Computed values

| compound | symmetry | functional | volume after relaxation with a machine-learning interatomic potential instead of DFT [Å³ per atom] | formation energy from a machine-learning potential on its own relaxed structure without DFT relaxation [eV atom⁻¹] | MLIP energy above competing phases (MLIP-relaxed structure, no DFT relaxation) [meV atom⁻¹] | lab value |
|---|---|---|---|---|---|---|
| Sc-Mn-Bi compound ScMnBi | No. 189 | a learned potential, on a structure that the potential relaxed and DFT didn't | 21.17 | -0.290 | 227 | - |
| Ni2Al3V5O20 | Cmcm | a learned potential, on a structure that the potential relaxed and DFT didn't | 10.77 | -2.377 | 55 | - |
| Mn2OCl2 | I4/mmm | a learned potential, on a structure that the potential relaxed and DFT didn't | 18.62 | -1.698 | 141 | - |
| Li₃BO₃ | No. 161 | a learned potential, on a structure that the potential relaxed and DFT didn't | 8.35 | -2.507 | 32 | Li3BO3 (P21/c): volume = 8.74 Å³/atom (diffraction) |